Computed values

Q: What does PET-OMAD-S (machine-learned potential) give for rutile TiO2 (space group P42/mnm) (+1.2% biaxial strain in the (100) plane)?
A: The volume per atom is 10.4 Å³ per atom.
In experiments on unstrained TiO2 (P42/mnm), the volume is 10.38 Å³/atom (diffraction).

Q: What does HSE06@PBE give for Sr2ZnMoO6 (space group Fm-3m) (at 7.5 GPa)?
A: The calculated electronic band gap is 4.02 eV.
Measurements on Sr2ZnMoO6 (I4/m) at ambient pressure find a band gap of 2.7 eV (powder, diffuse reflectance).

Task: estimate the HSE06@PBE result for GaAl2As3 (gallium aluminum arsenide) (space group P3m1) ((11-20) biaxial strain, ε = -2%).
Answer: calculated direct band gap 1.822 eV

Q: What does PET-OMat-S+D3(BJ) (machine-learned potential) give for kesterite-type CZGeSe (-2.25% (001) biaxial strain, out-of-plane dimension fixed)?
A: The energy difference ΔE with respect to the unstrained lattice is 10.45 meV per atom and the mean in-plane stress σ∥ (positive = tensile) is -3.644 GPa.